First-principles data

At the HSE06 level, α-lithium gallium oxide shows a theoretical band-gap energy of 5.92 eV. In experiments on LiGaO2 (orthorhombic, Pna21), the band gap is 5.6 eV.
At the r²SCAN level, Ba₃Mo₂O₉ (space group P6₃/mmc) shows a theoretical band-gap energy of 2.96 eV.
At the r2SCAN+rVV10 level, Ca2Y3Au4 (space group I4/mmm) shows a theoretical band-gap energy of 0.00 eV.
At the r²SCAN level, LaY₂Pd (space group Pnma) shows a theoretical band-gap energy of 0.00 eV.
At the HSE06 level, K₃NbS₄ (space group Pnma) shows a theoretical band-gap energy of 3.31 eV.
At the r²SCAN level, Li₂GeTeO₆ (space group R3) shows a theoretical band-gap energy of 4.10 eV. In experiments on it, the band gap is 4.65 eV (powder, diffuse reflectance).
At the HSE06 level, hafnium nitride iodide (space group Pmmn) shows a theoretical band-gap energy of 2.63 eV.
According to r2SCAN+rVV10, LiCuBr2 (space group I41/amd) has a theoretical band-gap energy of 1.62 eV.
According to PBE, Rb₂Rh₃Pb₅ (space group R-3m) has a theoretical band-gap energy of 0.00 eV.
According to HSE06, β-zinc diphosphate has a theoretical band-gap energy of 5.94 eV.
According to r²SCAN, scheelite strontium tungstate (space group I4₁/a) has a theoretical band-gap energy of 4.95 eV.
According to HSE06, SrOsO₅ (space group P2₁2₁2₁) has a theoretical band-gap energy of 2.91 eV.
At the HSE06 level, zinc cyanamide (space group I-42d) shows a theoretical band-gap energy of 4.94 eV. As measured, ZnCN2 (I-42d) has a band gap of 4.32 eV (indirect gap).
At the r2SCAN+rVV10 level, Th₃AsO₅ (space group C2/m) shows a theoretical band-gap energy of 0.87 eV.
According to HSE06, strontium amide (space group I4₁/amd) has a theoretical band-gap energy of 3.75 eV.
According to r2SCAN+rVV10, HfGeS4 (space group P2/m) has a theoretical band-gap energy of 0.83 eV.